Calculated properties

SnGe3Se4 (Pm-3m) was studied in DFT-LDA, where its mean atomic volume equals 22.1 Å³/atom.
Within SCAN, zincblende Si₀.₅Ge₀.₅ is found to have a mean atomic volume of 21.3 Å³/atom.
Within DFT (PBE), CdPbSSe (R3m, rhombohedral) is found to have a mean atomic volume of 29.6 Å³/atom.
Within r2SCAN+rVV10, HfZrSi2C4 (Cm) is found to have a mean atomic volume of 12.7 Å³/atom.
When MoN (P63mc) is measured, the volume is 10.01 Å³/atom (diffraction). molybdenum mononitride (MoN) (P6₃/mmc, hexagonal) was studied in PET-OMat-S (machine-learned potential), where its mean atomic volume equals 10.1 Å³/atom.
Measurements on SiC (F-43m) find a volume of 10.35 Å³/atom (diffraction). β-silicon carbide was studied in PET-OMAD-S (machine-learned potential), where its mean atomic volume equals 10.3 Å³/atom.
Within SevenNet-0+D3(BJ) (machine-learned potential), Si2GeO6 (C222) is found to have a mean atomic volume of 14.7 Å³/atom.
Experimentally, SiO2 (P3221) has a volume of 13.03 Å³/atom (diffraction). Within DFT (PBEsol), α-quartz silica (P3₂21, trigonal) is found to have a mean atomic volume of 12.9 Å³/atom.
RuRh (C2) was studied in PET-OMAD-S (machine-learned potential), where its mean atomic volume equals 13.4 Å³/atom.
HfGe₂Si₃N₈ (Pm, monoclinic) was studied in PET-OMat-S (machine-learned potential), where its mean atomic volume equals 12.4 Å³/atom.
Cu₄Ag₃Pt (Cm, monoclinic) was studied in EAM (force field), where its mean atomic volume equals 14.3 Å³/atom.
Pd₂EuSi₂ (I4/mmm, tetragonal) was studied in MACE-MPA-0 (machine-learned potential), where its mean atomic volume equals 18.1 Å³/atom.
Within EAM (force field), CuCo (P4/mmm, tetragonal) is found to have a mean atomic volume of 11.4 Å³/atom.
ordered Si₀.₅Sn₀.₅ (P-6m2, hexagonal) was studied in PBEsol+D3(BJ), where its mean atomic volume equals 26.1 Å³/atom.
Within PET-MAD-S 1.6+D3(BJ) (machine-learned potential), MoW₂Si₄Ge₂ (C2, monoclinic) is found to have a mean atomic volume of 13.6 Å³/atom.
HfTi3S2O6 (C2/m) was studied in SevenNet-l3i5 (machine-learned potential), where its mean atomic volume equals 13.0 Å³/atom.
Within DFT (PBEsol), Ca₆As₃BrCl₂ (P31m, trigonal) is found to have a mean atomic volume of 29.7 Å³/atom.
Within DFT (r2SCAN), Mn₃As₂ (C2/m, monoclinic) (remark: doubtful) is found to have a mean atomic volume of 16.8 Å³/atom.
L11 CuNi (R-3m, rhombohedral) was studied in DFT (PBEsol), where its mean atomic volume equals 10.7 Å³/atom.
Zr₄CN₃ (Pm-3m, cubic) was studied in DFT (PBEsol), where its mean atomic volume equals 12.0 Å³/atom.
ordered Zr₀.₅Ti₀.₅NCl (Pmm2, orthorhombic) was studied in PBE+D3(BJ), where its mean atomic volume equals 18.0 Å³/atom.
Experiment gives BP (F-43m) a volume of 11.77 Å³/atom (diffraction). Within rev-vdW-DF2, boron phosphide (BP) (P-6m2, hexagonal) is found to have a mean atomic volume of 15.9 Å³/atom.
Zr₂MgO₅ (Cmcm, orthorhombic) was studied in SevenNet-l3i5 (machine-learned potential), where its mean atomic volume equals 14.0 Å³/atom.
CoSbO₄ (I-4m2, tetragonal) was studied in MACE-MPA-0 (machine-learned potential), where its mean atomic volume equals 12.6 Å³/atom.
As measured, MgF2 (P42/mnm) has a volume of 10.73 Å³/atom (diffraction). fluorite-type magnesium fluoride was studied in CHGNet 0.3.0 (machine-learned potential), where its mean atomic volume equals 10.4 Å³/atom.
InGa2AlSb4 (R3m) was studied in DFT (r2SCAN), where its mean atomic volume equals 30.6 Å³/atom.
ordered InAs₀.₂₅Sb₀.₇₅ (Amm2, orthorhombic) was studied in DFT (PBE), where its mean atomic volume equals 34.8 Å³/atom.
HfSTe (P3m1, trigonal) was studied in PBE+D3(BJ), where its mean atomic volume equals 25.1 Å³/atom.
SnLiNO (Pca2₁, orthorhombic) was studied in MACE-MPA-0 (machine-learned potential), where its mean atomic volume equals 13.5 Å³/atom.
As measured, AuZr2 (I4/mmm) has a volume of 20.52 Å³/atom (diffraction). AuZr₂ (I4/mmm, tetragonal) was studied in DFT (r2SCAN), where its mean atomic volume equals 21.1 Å³/atom.
Experiment gives AlN (P63mc) a volume of 10.43 Å³/atom (diffraction). Within DFT (PBEsol), AlN (F-43m) is found to have a mean atomic volume of 10.5 Å³/atom.
Na2TaNbO6 (R3) was studied in DFT (PBE), where its mean atomic volume equals 13.3 Å³/atom.